MEAM (force field) gives B2 cobalt aluminide (+0.75% uniaxial strain along [001]) (remark: without LO-TO splitting) an ω<sub>max</sub>(Γ) of 302 cm⁻¹.

MACE-MPA-0 (machine-learned potential) gives cubic BTO [Pm-3m] (-4.5% biaxial strain in the (001) plane) (remark: without LO-TO splitting) an ω<sub>max</sub>(Γ) of 516 cm⁻¹. Measurements on unstrained BaTiO3 (P4mm) find a highest zone-centre phonon of 515 cm⁻¹ (single crystal, Raman).

DFT-PBEsol predicts that Cu<sub>3</sub>PBi [P-6m2] has a formation enthalpy of 0.27 eV/atom.

MACE-MPA-0 (machine-learned potential) predicts that lithium metathioborate (LiBS<sub>2</sub>) [I-42d] has an elastic stiffness c44 of 54.14 GPa, a Poisson's ratio ν<sub>H</sub> in the Hill approximation of 0.289, a longitudinal sound velocity v<sub>l</sub> (polycrystalline) of 7.593 km s⁻¹, an isotropic aggregate V<sub>S</sub> of 4.134 km s⁻¹ and an elastic-constant Debye temperature T<sub>D</sub> of 558.5 K.